Computed values

compound & symmetry & case & functional & remark & cell volume per atom [Å3/atom] & expt. \\
\hline
K2CeAg2S4 & C2/m & - & PET-OMat-S+D3(BJ) (machine-learned potential) & - & 23.7 & - \\
Hf5Se4 & I4/m & - & PBEsol & - & 20.5 & - \\
WCo3Si5 & I-4m2 & +0.8% biaxial strain in the (001) plane & PBEsol & - & 13.2 & - \\
Zr2NbSb & P4/mmm, #123 & - & PET-OMat-S (machine-learned potential) & - & 21.3 & - \\
magnesium monoxide & Pm-3m, #221 & - & optB88-vdW & - & 9.5 & MgO (Fm-3m): volume 9.34 Å³/atom (300 K, diffraction) \\
FeMn & Pmma, #51 & - & r²SCAN & doubtful & 10.1 & - \\
Li14MnCuO9 & P3, #143 & - & PBEsol & - & 9.0 & - \\
C2CuN2Se2 & C2/m, #12 & - & rVV10 & - & 18.2 & - \\
LiAgAl2Sn2Se8 & Imm2 & - & PET-OMat-S (machine-learned potential) & - & 24.3 & - \\
gray arsenic & - & - & vdW-DF3-opt2 & - & 22.1 & volume 21.33 Å³/atom (78 K, diffraction) \\
AgCuInGaSe4 & I-4 & +2% biaxial strain in the (100) plane & HSE06 & - & 25.3 & - \\
Fe6PtPdNi2 & P4mm, #99 & -4.5% biaxial strain parallel to (001) & MACE-MPA-0 (machine-learned potential) & - & 12.4 & - \\
V4CrFe3 & P4/mmm & - & PBEsol & - & 11.5 & - \\
NdAlSi2 & P-3m1, #164 & - & PBEsol & - & 20.0 & - \\
Mg2PbHg4Se7 & R3m & at 1 GPa & r²SCAN & - & 29.3 & - \\
MnPt2Ni8 & C2/m, #12 & - & SevenNet-0 (machine-learned potential) & - & 11.9 & - \\
Pb2CdSnTe4 & R3m, #160 & - & PET-MAD-S 1.6 (machine-learned potential) & - & 32.7 & - \\
TiRu2MoN4 & P-3m1, #164 & P = 12 GPa & r²SCAN & - & 9.6 & - \\
InSbF6 & C2/m, #12 & +1.5% axial strain in the [100] direction & r²SCAN & - & 17.8 & - \\
BeHgGe2P4 & C2, #5 & - & PET-MAD-S 1.6 (machine-learned potential) & - & 19.9 & - \\
TaNbN2 & Pmm2, #25 & Pmm2 ordering, 33% unlike pairs & SevenNet-0 (machine-learned potential) & - & 11.6 & - \\
SnNi5 & P-62m & - & HSE06 & doubtful: the cell isn't fully relaxed & 12.6 & - \\
Pt5SnSb & P4/mmm, #123 & P = 6 GPa & PBEsol & - & 16.9 & - \\
Pd7Pb & Fm-3m, #225 & - & GFN1-xTB (tight binding) & - & 16.4 & - \\